Computed values

Hf₄S₂Se₃Te₃ [P3m1], +1% strain applied along the [11̄00] axis / PBE+D3(BJ) / lattice constant a: 3.770 Å / lattice constant c: 24.90 Å / density: 7.618 g/cm³ / mean distance to the nearest neighbour: 2.673 Å / shortest distance from Hf to its first shell of neighbours: 2.528 Å / longest distance from Hf to its first shell of neighbours: 2.881 Å
CsBa₂PI₂ [P6̄m2], lattice parameters set to CsBa₂PBr₂ values / LDA / mean distance to the nearest neighbour: 3.272 Å / mean distance from the I site to its 6 nearest neighbours: 3.480 Å
cubic perovskite CsMnF₃ / LDA (remark: not the ground state) / volume: 15.1 Å³ per atom
zinc blende ZnS [F4̄3m], ε_biax = -2.4% in the (001) plane / Stillinger-Weber (force field) / volume: 19.4 Å³ per atom [measured: unstrained ZnS (F-43m): volume 19.84 Å³/atom (diffraction)]
InGaPAs [Cm], -1.5% biaxial strain in the (001) plane / PET-MAD-S 1.6 (machine-learned potential) / volume: 23.7 Å³ per atom
Lu4Bi3P [Pm-3m] / PET-MAD-S 1.6 (machine-learned potential) / lowest optical phonon at the zone centre (negative if imaginary): 20.33 cm⁻¹
ScAs [Fm3̄m], lattice parameters set to ScSb values / PBEsol / density of states within about 0.2 eV of the Fermi level: 0.139 states/eV per atom
GeSSe, sheet, on the lattice of PtSSe / PBE / ionization potential: 6.10 eV
W₃MoS₆Se₂ [P3m1] / PBE+D3(BJ) / lattice constant a: 3.182 Å / lattice constant c: 24.52 Å / density: 7.704 g/cm³ / mean distance to the nearest neighbour: 2.428 Å / shortest distance from W to its first shell of neighbours: 2.406 Å / longest distance from W to its first shell of neighbours: 2.525 Å
ScAlN2 [R-3m] / PBEsol / volume: 9.7 Å³ per atom
Mg₃AsH₃ [Pm3̄m] / PBEsol / mean electron mass: 0.25 electron masses
SrPbSn₂O₆ [I4mm] / PBE / mean electron mass: 0.22 electron masses
Li₂HOCl [Pnma] / PET-OMAD-S (machine-learned potential) / volume: 14.5 Å³ per atom
Sc₅YN₆ [C2/m] / r2SCAN / energy of formation: -2.15 eV per atom
K₃P [P6₃/mmc] / HSE06@PBE / calculated smallest direct gap: 0.873 eV
NiSe [Fm3̄m], 3 GPa / r2SCAN / calculated band gap: 0.00 eV
Pt₃RhAl₄ [R3] / PET-OMat-S (machine-learned potential) / volume: 14.6 Å³ per atom
LiNbO3-type MgTiO3 [R3c] / PBEsol / elastic constant C13: 97.66 GPa / elastic constant C33: 265.1 GPa / elastic constant C44: 73.12 GPa / Poisson's ratio (Hill average): 0.289 / longitudinal speed of sound in a polycrystal: 8.483 km/s / transverse speed of sound in a polycrystal: 4.622 km/s [measured: MgTiO3 (ilmenite structure, R-3): longitudinal speed of sound 8.38 km/s (polycrystal), transverse speed of sound 4.49 km/s (polycrystal)]
ordered Ga₀.₅Al₀.₅Sb [P4̄m2] / HSE06 / calculated band gap: 1.29 eV
ScNiP [F4̄3m] / PBEsol / shear modulus (Hill average): 76.92 GPa / Young's modulus (Hill average): 195.6 GPa / elastic constant C11: 241.4 GPa / elastic constant C12: 93.12 GPa / elastic constant C44: 78.84 GPa
scheelite-type SrWO₄, ε_biax = -4.5% in the (001) plane / PBEsol / volume: 13.8 Å³ per atom
WReS3Te [P21/m] / rVV10 / volume: 20.6 Å³ per atom
Mg₃ScGaO₆ [R3m] / PBEsol / hole mass (harmonic mean over directions): 1.206 m_e
HfSnO4 [Cmmm], -1.5% biaxial strain in the (001) plane / PBEsol / static permittivity: 16.9
FeCu₃ [P4/mmm] / PBE / volume: 11.9 Å³ per atom
YNbO₄ [Imm2] / revPBE (remark: doubtful) / hole mass (harmonic mean over directions): 4.808 m_e
InGaAl2P4 [P-4m2] / r2SCAN (remark: doubtful) / mean electron mass: 0.31 electron masses
4H-SiC, +0.5% strain applied along the [0001] axis / PBEsol / volume: 10.4 Å³ per atom [measured: unstrained SiC (R3m): volume 10.33 Å³/atom (diffraction)]
SbNb₂AsO₁₀ [Pm], +3.6% (001) biaxial strain, out-of-plane dimension fixed / r2SCAN / mean in-plane stress, positive in tension: 11.33 GPa
Sb₄S₃SeTe₂, 2D slab / SCAN (remark: doubtful) / electron affinity: 4.51 eV
Mn₂Fe₂PtNi₅ [P4mm], +0.5% strain applied along the [001] axis / r2SCAN+rVV10 / net moment: 1.75 μB per atom
AsNbO4 [Cmmm] / HSE06 / calculated smallest direct gap: 1.337 eV